Calculated properties

According to PBEsol, CNTiV (space group P4/mmm) ([001] axis strained uniaxially by +2%) (remark: doubtful) has a strain energy of 6.126 meV per atom. According to EAM (force field), Al$_{5}$Cu$_{4}$Ni$_{3}$ (space group Cmm2) has a lowest optical phonon frequency at Γ (imaginary shown as negative) of -40.55 cm⁻¹. At the LDA level, Au2Ga5 (space group I4/mmm) (at 8 GPa) shows a density of electronic states g(E) within roughly 0.2 eV on either side of the Fermi level of 0.345 states/eV per atom. According to r2SCAN, GeSbScSe$_{2}$Te$_{2}$ (space group I$\bar{4}$m2) (+2.4% axial strain along [001] at fixed cross-section) has an average nearest-neighbor distance of 2.838 Å, a shortest center-to-vertex distance in the Se coordination polyhedron of 2.769 Å and a longest Se bond length in the first coordination shell of 2.895 Å. At the GLLB-SC level, MgPb2S2Se (space group Imm2) (+1% biaxial strain in the (100) plane) shows a m$_{h}$* (harmonic average over directions) of 0.371 m0. At the LDA level, 1T-PtSe$_{2}$ (under biaxial strain of +1.5% in the (0001) plane) shows a density of electronic states g(E) within roughly 0.2 eV on either side of the Fermi level of 0.258 states/eV per atom. At the r2SCAN+D3(BJ) level, AlAsBN (space group P$\bar{6}$m2) (cell parameters taken from AlBNP) (remark: doubtful; without LO-TO splitting) shows a highest optical phonon frequency at Γ of 1060 cm⁻¹. According to r2SCAN, CrGe$_{3}$O$_{9}$Rb$_{2}$ (space group R3) has a total magnetic moment per atom of 0.13 μ_B/atom. At the PBEsol level, merenskyite (PdTe$_{2}$) ([1$\bar{1}$00] axis strained uniaxially by -2%) shows an average strain perpendicular to the loading direction of 0.752 %. According to PBEsol, Ru4SiPd (space group P-6m2) has a total magnetic moment per atom of 0.14 μ_B/atom. At the LDA level, CuGe$_{2}$O$_{6}$Sn$_{3}$ (space group P4mm) shows a ΔE$_{f}$ of -1.35 eV atom⁻¹. According to PBE, Ge2STe (space group Cm) (+1.2% uniaxial strain along [100]) (remark: doubtful: the result may have an error that comes from the set-up or the analysis) has a longest Ge bond length in the first coordination shell of 3.247 Å. According to PBE, GaO$_{6}$Sr$_{2}$Ta (space group I4/m) (under biaxial strain of +0.5% in the (001) plane) has a cell volume per atom of 12.7 Å^3/atom. As measured, unstrained GaO6Sr2Ta (I4/m) has a volume of 12.27 Å³/atom (298 K, diffraction). According to PBE+D3(BJ), InS (space group C2/m) (under biaxial strain of +1% in the (010) plane) has a longest In bond length in the first coordination shell of 2.795 Å and a lattice strain Δd/d$_{0}$ of the (010) planes of -0.644 %. According to PBEsol, TaTi (space group Cmmm) ([100] axis strained uniaxially by -2.4%) has a density of electronic states g(E) within roughly 0.2 eV on either side of the Fermi level of 1.767 states/eV per atom and a mean Fermi speed of 3.530 10⁵ m/s. According to r2SCANh, O$_{8}$Ti$_{3}$Zr (space group C222) ([010] axis strained uniaxially by +1.5%) has a computed min. direct gap of 3.523 eV.